Crystal	Space group	Case	lab value	Method	Remark	Result
ScMg2Se3F	P-6m2, No. 187	(0001) plane strained biaxially by -1.5%	-	GGA-PBEsol	-	a-axis length 3.732 Å; lattice parameter c 10.28 Å; D_calc 4.681 g/cm^3; mean NN distance 2.529 Å; shortest Sc–neighbor distance in the first coordination shell 2.154 Å; first-shell Sc bond distance (max.) 2.154 Å
Ti4Co7Ge3Si3	R3m, No. 160	(0001) plane strained biaxially by -3%, remaining dimensions unchanged	-	r²SCAN	-	average of the two in-plane principal stresses (tension taken as positive) -17.20 GPa
Cd3ZnSe4 (cadmium zinc selenide)	Pm, No. 6	-	-	GGA-PBEsol	-	hole eff. mass (directional harmonic avg.) 0.189 m₀; G_Hill 17.14 GPa; Young's modulus (Voigt–Reuss–Hill average) 46.54 GPa; Voigt-Reuss-Hill Poisson ratio ν_VRH 0.358; speed of sound (longitudinal, polycrystalline) 3.720 km/s
Y2Sc3InAs6 (yttrium scandium indium arsenide)	Cm, No. 8	-	-	GGA-PBE	-	mean distance between the arsenic site and the 6 closest atoms 2.832 Å
YbMg2Sb2 (ytterbium magnesium antimonide)	P-3m1, No. 164	(0001) plane strained biaxially by +1.5%, remaining dimensions unchanged	-	HSE	4f levels left out	calculated min. direct gap 1.786 eV
hcp Sc	P63/mmc	-	density 3 g/cm³ (hcp), a = 3.31, c = 5.26 Å (hcp, 298 K)	GGA-PBE	-	D_calc 3.038 g/cm^3; mean NN distance 3.212 Å; a-axis length 3.317 Å; lattice parameter c 5.158 Å; mean distance between the scandium site and the 12 closest atoms 3.265 Å
SiGe	P-6m2	-1.5% biaxial strain in the (10-10) plane, other dimensions held	Si0.5Ge0.5 (diamond-type random alloy, Fd-3m): highest zone-centre phonon 490 cm⁻¹ (film, 300 K, Raman scattering)	GFN1-xTB (tight binding)	without LO-TO splitting	highest-frequency Γ mode without LO–TO splitting 408 1/cm
LiInTe2	P3m1	-	-	GGA-PBEsol	-	ΔE_f -0.51 eV atom⁻¹
Fe7CoPdNi5 intermetallic	P4mm, No. 99	-	-	GGA-PBEsol	-	a-axis length 2.515 Å; lattice parameter c 24.66 Å; D_calc 9.043 g/cm^3; mean NN distance 2.478 Å
Ba2SrHf3O9 (barium strontium hafnium oxide)	P4/mmm, No. 123	-	-	GGA-PBE	-	volume 14.6 A^3/atom
CdZnS2 (cadmium zinc sulfide)	P-4m2, No. 115	(001) plane strained biaxially by +1.5%	-	MACE-MPA-0 (machine-learned potential)	-	volume 23.3 A^3/atom
fluorite calcium difluoride	-	(001) plane strained biaxially by -1%	unstrained CaF2 (Fm-3m): smallest direct gap 12.1 eV (far-UV reflectance)	GW (G0W0 from LDA)	-	calculated min. direct gap 11.38 eV
LaScAlN3 (lanthanum scandium aluminum nitride)	I4mm, No. 107	-	-	PET-OMat-S (machine-learned potential)	-	ΔE_f -1.21 eV atom⁻¹
ZnSnPAs	Pmm2, No. 25	+1% uniaxial deformation along [010]	-	PET-OMat-S (machine-learned potential)	-	wavenumber of the lowest-lying optical phonon at the Brillouin zone centre (negative if imaginary) 68.14 1/cm
MgMnS2 (magnesium manganese sulfide)	Cm, No. 8	-	-	PBE+U	not the ground state	magnetization M 1.25 μB/atom
In2Al4AsPSb4	P3m1, No. 156	-	-	PET-OMAD-S+D3(BJ) (machine-learned potential)	-	wavenumber of the lowest-lying optical phonon at the Brillouin zone centre (negative if imaginary) 23.87 1/cm